DFT results

cubic NbKO3, biaxially strained by +2% in the (001) plane
functional: HSE06@PBE
computed energy band gap: 3.31 eV

antifluorite Sr2Si
functional: rSCAN
computed energy band gap: 0.48 eV

tin zirconium titanium oxide (Sn3Zr2TiO9) (Amm2)
functional: DFT-PBE
hole effective mass (harmonic mean over directions): 0.525 m₀

NaCl-type CsI, biaxially strained by -3% in the (001) plane
functional: PBE+D3(BJ)+SOC
hole effective mass (harmonic mean over directions): 0.922 m₀
elastic strain energy: 10.63 meV/atom
average in-plane stress (tensile positive): -1.092 GPa

magnesium zinc telluride (MgZn5Te6) (Cm)
functional: MACE-MPA-0 (machine-learned potential)
formation energy from the elements: -0.56 eV atom⁻¹

intermetallic Fe5Co4Ni (P4/mmm)
functional: RPBE
net spin moment: 2.16 Bohr magnetons per atom
observed: Fe5Co4Ni (alloy, Im-3m): saturation moment per atom 2.126 μB (300 K, VSM saturation at room temperature)

TaWMoSi6 (Cm), +4.5% shear strain between [100] and [010]
functional: DFT-r2SCAN
DOS within ~0.2 eV of E_F: 0.240 states/eV per atom

calcium tantalum oxide (CaTaO3) (Pm-3m), under uniaxial strain of +1.5% in the [110] direction
functional: DFT-PBE
DOS within ~0.2 eV of E_F: 0.227 states/eV per atom